Q: What does DFT-PBE give for the (11-20) surface of NiCuAl [No. 156] (6.6 Å thick film)?
A: The vacuum work function is 4.51 eV.

Q: What does PW91 give for the (111) surface of α′-Ag3In (12.2 Å thick film)?
A: The vacuum work function is 4.39 eV.

Task: estimate the DFT-PBEsol result for the (11-20) surface of LiMoC2 [No. 166] (6.1 Å thick film).
Answer: vacuum work function 4.61 eV

Task: estimate the DFT (LDA) result for the (110) surface of AlRhCo2 [No. 47] (8.4 Å thick film).
Answer: vacuum work function 4.96 eV

Task: estimate the DFT-PBE result for a thin film exposing the (111) face of titanium(II) hydride (approx. thickness 8 Å, I instead of the outermost H).
Answer: vacuum work function 2.84 eV

Q: What does DFT-PBEsol give for the (110) surface of elemental tantalum [No. 229] (7.0 Å thick film)?
A: The vacuum work function is 4.88 eV.
Measurements on it find a work function of 4.8 eV (bcc, (110) face).

Q: What does DFT-PBE give for silicon incorporated on the germanium sublattice (SiGe) in a sheet of Al2PbGeI2 (on 1 of 4 sublattice sites) (remark: doubtful)?
A: The vacuum work function is 3.99 eV.

Task: estimate the PBE+D3(BJ) result for a sheet of SnZnSe2 [R3m] (3 layers) (remark: doubtful).
Answer: vacuum work function 3.99 eV

Task: estimate the AM05 result for the (100) surface of Ti2CSi [P21/m] (14.0 Å film).
Answer: vacuum work function 3.28 eV

Task: estimate the PBE+D3 result for a 2D form of 2H-lanthanum(II) bromide (1L).
Answer: vacuum work function 4.05 eV

Q: What does DFT-r2SCAN give for the (110) surface of MnPd2Li [No. 225] (8.5 Å thick film)?
A: The vacuum work function is 4.04 eV.

Q: What does DFT-PBEsol give for the (100) surface of RhAuPb4 [No. 97] (10.4 Å thick film)?
A: The vacuum work function is 3.88 eV.

Task: estimate the DFT-PBEsol result for the (010) surface of Ti5VC6 [No. 12] (4.5 Å thick film).
Answer: vacuum work function 3.90 eV

Q: What does RPBE give for chlorine incorporated on the tellurium sublattice (ClTe) in a sheet of HfTeS2 (doped with 12.5% chlorine) (remark: doubtful)?
A: The vacuum work function is 4.89 eV.

Q: What does PBE+rVV10L give for a sheet of GaTaTe4 [P2/m] (3 layers)?
A: The vacuum work function is 4.94 eV.

Q: What does DFT (LDA) give for the (010) surface of PtPdGeSi [No. 11] (3.6 Å thick film)?
A: The vacuum work function is 4.92 eV.

Task: estimate the DFT-r2SCAN result for the (001) surface of PdAuSn6Bi2 [No. 3] (11.7 Å thick film).
Answer: vacuum work function 4.04 eV

Q: What does vdW-DF2 give for a thin film exposing the (111) face of molybdenum (approx. thickness 8 Å, W instead of the outermost Mo)?
A: The vacuum work function is 3.94 eV.

Task: estimate the DFT-PBEsol result for the (001) surface of zeta-Fe2N-type tungsten hemicarbide (10.4 Å thick film).
Answer: vacuum work function 4.02 eV
Experimentally, W2C (phase not stated) has a work function of 3.8 eV.

Task: estimate the DFT-PBEsol result for the (100) surface of Ru2NiSi6 [No. 71] (3.9 Å thick film).
Answer: vacuum work function 4.79 eV

Task: estimate the optB86b-vdW result for the (001) surface of pyrite-type palladium diselenide (6.2 Å thick film).
Answer: vacuum work function 5.28 eV
Measurements on PdSe2 (puckered pentagonal layered, Pbca) find a work function of 4.88 eV (film, 20 layers, Kelvin probe force microscopy).

Q: What does DFT-PBE give for a thin film exposing the (110) face of iron mononitride (approx. thickness 9 Å, Al instead of the outermost Fe)?
A: The vacuum work function is 4.50 eV.

Task: estimate the DFT-PBE result for the (001) surface of CoNiGeSi [P21] (9.2 Å film).
Answer: vacuum work function 4.45 eV

Task: estimate the DFT-r2SCAN result for the (001) surface of TiAl2 [No. 63] (3.8 Å thick film).
Answer: vacuum work function 4.20 eV